First-principles data

## Ba3In2O6 in I4/mmm, [001] axis strained uniaxially by -1.2%
DFT (PBEsol) results
mean atomic volume: 17 A^3/atom
lab value: unstrained Ba3In2O6 (I4/mmm): volume 17.29 Å³/atom (diffraction)

## C14 ScFe2 in P63/mmc
PET-OMat-S (machine-learned potential) results
mean atomic volume: 14 A^3/atom
lab value: ScFe2 (Fd-3m): volume 14.53 Å³/atom (diffraction)

## Fe2Mn in Fmmm, under biaxial strain of +0.8% in the (010) plane
MEAM (force field) results
mean atomic volume: 12 A^3/atom

## C2GeMg2Mn5 in P4/mbm
DFT (PBE) results
mean atomic volume: 11 A^3/atom